First-principles data

GdP2Pt2 (P4/nmm); PBE+U; net magnetic moment μ: 1.4 Bohr magnetons per atom
Co2Hg9K (P6/mmm); PBEsol; electronic DOS in a window of about ±0.4 eV centered on the Fermi energy: 0.716 states/eV per atom; DOS spin polarization near E_F: -56.34 %; maximum local spin moment: 1.364 μ_B
Zr4CAs4 (I4/mmm); MACE-MPA-0 (machine-learned potential); average volume per atom: 26 A^3/atom
Mn3GaN (Pm-3m); LDA; net magnetic moment μ: 0.5 Bohr magnetons per atom
galena (lead sulfide); PBE; average volume per atom: 27 A^3/atom [experiment: volume 26.15 Å³/atom (diffraction)]
HfMn4Sc (F-43m); PBEsol; ρ: 9.065 g/cm^3; mean distance to the closest neighbouring atom: 2.570 angstrom; lattice parameter along the a axis: 6.874 angstrom; mean bond length between the Mn site and its 6 nearest neighbours: 2.430 angstrom
TiSi2N4 (R3m); HSE06; calculated energy gap: 2.9 eV
Al2CuZr (P4/nmm); PET-OMat-S (machine-learned potential); C44: 55.80 GPa; ν (Hill average): 0.275; polycrystalline longitudinal elastic wave velocity v_l: 5.661 km/s; isotropic aggregate V_S: 3.154 km/s; elastic-constant Debye temperature T_D: 408.7 K
O6PbSrTi2 (Pmm2), [010] axis strained uniaxially by +3.6%; PBE (remark: doubtful); hole eff. mass (directional harmonic avg.): 1.458 m_e; uniaxial normal stress (compression negative): 2.513 GPa
NbW (Cmmm), at p = 12 GPa; PBE; average volume per atom: 16 A^3/atom
zinc telluride (P6222); PBE; isotropic shear modulus μ (Hill approximation): 25.64 GPa; E_Hill: 65.30 GPa; ν (Hill average): 0.273; polycrystalline longitudinal elastic wave velocity v_l: 3.697 km/s; isotropic aggregate V_S: 2.064 km/s; elastic-constant Debye temperature T_D: 229.1 K [experiment: ZnTe (F-43m): shear modulus 23.5 GPa, Poisson's ratio 0.3 (isotropic average of measured elastic constants), longitudinal speed of sound 3.8 km/s (298 K), Debye temperature 223 K; ZnTe (zincblende, F-43m): Young's modulus 64 GPa (isotropic polycrystal average)]
HfTeO4 (Cmmm); RPBE (remark: doubtful); CBM effective mass: 0.45 m_e
CoFeNiPd (Pmmm); LDA; net magnetic moment μ: 1.3 Bohr magnetons per atom [experiment: Fe0.25Co0.25Ni0.25Pd0.25 (alloy, Fm-3m): saturation moment per atom 1.478 μB (magnetization isotherm at 50 K)]
Si4TiVZr2 (Pmmm); PET-MAD-S 1.6 (machine-learned potential); average volume per atom: 16 A^3/atom
Na2O6TiW (R3), at p = 6 GPa; PBEsol; lattice parameter along the a axis: 5.149 angstrom; cell parameter along the c axis: 14.99 angstrom; ρ: 5.407 g/cm^3; mean distance to the closest neighbouring atom: 1.925 angstrom; mean bond length between the Na site and its 6 nearest neighbours: 2.308 angstrom
Ga2Ge2O5 (P-3m1); rVV10; average volume per atom: 12 A^3/atom